First-principles data

Calculations on Ba1 Cu2 Ga2 Y1 (P-3m1) with vdW-DF3-opt2 yield a calculated band gap of 0.0 eV.
With WC, we obtain for MnFe8Ni3 (Pmmm) a density of states within about 0.4 eV of the Fermi level of 1.133 states/eV per atom, a spin polarisation near the Fermi level of -29.34 % and a largest spin moment on one atom of 2.818 μB.
With optB86b-vdW, we obtain for rhombohedral Cr2Se3 (-3% biaxial strain in the (0001) plane) a density of states within about 0.2 eV of the Fermi level of 0.272 states/eV per atom, a spin polarisation near the Fermi level of 47.87 % and a largest spin moment on one atom of 2.985 μB. Experiment gives unstrained Cr2Se3 (R-3) an ordered moment of 2.6 μB (for Cr, 6.5 K, quoted from the magnetic structure study of Adachi et al.).
With HSE12, we obtain for MgBe3Ge4P8 (C2) (-1.5% biaxial strain in the (001) plane) a calculated smallest direct gap of 1.853 eV.
With PBEsol+DMFT, we obtain for Co1 Fe4 Pt3 (C2/m) a largest lasting moment of a d shell in the paramagnet of 2.578 μB and a largest instantaneous moment of a d shell of 2.799 μB.
Calculations on In1 Pt2 (P63/mmc) (at 15 GPa) with HSE06 yield a density of states within about 0.2 eV of the Fermi level of 0.193 states/eV per atom.
With MACE-MPA-0 (machine-learned potential), we obtain for Ta2Ru2SiGe (Pm) a lowest optical phonon at the zone centre (negative if imaginary) of 77.38 cm⁻¹.
Calculations on L12 NbRu3 (Pm-3m) (-2.4% uniaxial strain along [110]) with PET-OMat-S (machine-learned potential) yield a volume of 15 Å³ per atom.
With PBEsol+DMFT, we obtain for Ti4PbSiN2 (P-6m2) a calculated band gap of 0.0 eV.
Calculations on Au1 Fe1 Pd3 (Cmcm) with r²SCAN yield a density of states within about 0.2 eV of the Fermi level of 0.484 states/eV per atom, a spin polarisation near the Fermi level of -46.50 % and a largest spin moment on one atom of 3.571 μB.
With MACE-MPA-0 (machine-learned potential), we obtain for Pb5SnZnS7 (R3m) (remark: without LO-TO splitting) a highest zone-center phonon of 265 cm⁻¹.
Calculations on Nb2 O5 (P-1) (at 16 GPa) with QSGW yield a calculated smallest direct gap of 4.333 eV. Measurements on Nb2 O5 (orthorhombic, Pbam) at ambient pressure find a band gap of 3.5 eV.
With TM, we obtain for As1 In1 Rb1 (C2/m) (remark: doubtful) an electron effective mass of 0.20 electron masses.
With GLLB-SC, we obtain for Hf1 O8 Ti2 Zr1 (Cm) (-2.4% biaxial strain in the (001) plane) (remark: doubtful) a hole mass (harmonic mean over directions) of 2.300 m_e.
Calculations on GaB4AsSb4 (R3m) with PET-OMAD-S (machine-learned potential) (remark: without LO-TO splitting) yield a highest zone-center phonon of 614 cm⁻¹.
Calculations on Ir1 O6 Sc3 (R-3) (+0.5% biaxial strain in the (0001) plane) with r²SCAN yield a strain normal to the (0001) plane of -0.643 %.
Calculations on C3 Si2 (Imma) with GFN1-xTB (tight binding) (remark: doubtful: the k-mesh, or the interpolation on it, may be too coarse) yield a density of states within about 0.2 eV of the Fermi level of 0.211 states/eV per atom.
With Stillinger-Weber (force field), we obtain for Cd1 Hg1 S1 Te1 (R3m) (+2% biaxial strain in the (0001) plane, other dimensions held) a lowest optical phonon at the zone centre (negative if imaginary) of 55.15 cm⁻¹.
With LAK, we obtain for Al1 Ge1 Li1 O6 Si1 (P2) (-0.5% biaxial strain in the (010) plane) a calculated band gap of 4.9 eV.
Calculations on Au2 Hg1 S3 Se1 Si1 (Cm) with HSE06 yield a volume of 25 Å³ per atom.
Calculations on Ag8 Ni1 (I4/mmm) with SG4 yield a reflectance at 589 nm of 82.13 %, a refractive index at 589 nm of 0.886, an extinction coefficient at 589 nm of 4.033, a refractive index at 193 nm of 0.952 and an extinction coefficient at 193 nm of 1.369.
Calculations on Ni1 V7 (Im-3m) with HSE06 (remark: without LO-TO splitting) yield a highest zone-center phonon of 301 cm⁻¹.
With SevenNet-l3i5+D3(BJ) (machine-learned potential), we obtain for I1 Li1 O2 (P42/ncm) a lowest optical phonon at the zone centre (negative if imaginary) of 62.76 cm⁻¹.
With MACE-MPA-0+D3(BJ) (machine-learned potential), we obtain for chalcopyrite AgGaS2 (-1.6% biaxial strain in the (100) plane) an energy relative to the unstrained cell of 1.553 meV/atom and a mean in-plane stress, positive in tension of -0.746 GPa.
Calculations on Be1 Cu2 Se3 Si1 Te1 (Pm) with r²SCAN (remark: doubtful: it includes the strain energy of another functional's geometry) yield a formation energy of -0.3 eV per atom.
Calculations on Cr1 Na2 Sc1 Se4 (P2/m) (spins parallel) with HSE06 yield a largest spin moment on one atom of 3.134 μB.
Calculations on zinc-blende CdS (F-43m) (+2.25% shear strain between [110] and [001]) with r²SCAN yield an electron effective mass of 0.15 electron masses. Experimentally, unstrained CdS (phase not stated) has an electron mass of 0.21 m_e (averaged effective mass).
With r²SCAN, we obtain for As1 B3 In1 P3 (Cm) (at 4 GPa) a longest distance from B to its first shell of neighbours of 2.235 Å and a change in volume of -3.294 %.
Calculations on Ti2Nb2Cr6CoNi (P2/m) with MACE-MPA-0 (machine-learned potential) yield a bulk modulus of 190 GPa.
With r²SCAN, we obtain for Br1 F2 K1 (R-3m) an elastic constant C44 of -3.17 GPa.
With WC, we obtain for As4 Si1 Sn1 Zn2 (I-4) a volume of 24 Å³ per atom.
Calculations on Al2 As3 In2 N1 (Pmm2) (+2% uniaxial strain along [001]) with PBEsol yield a density of states within about 0.2 eV of the Fermi level of 0.040 states/eV per atom, an energy relative to the unstrained cell of 1.427 meV/atom and a uniaxial stress, positive in tension of 1.091 GPa.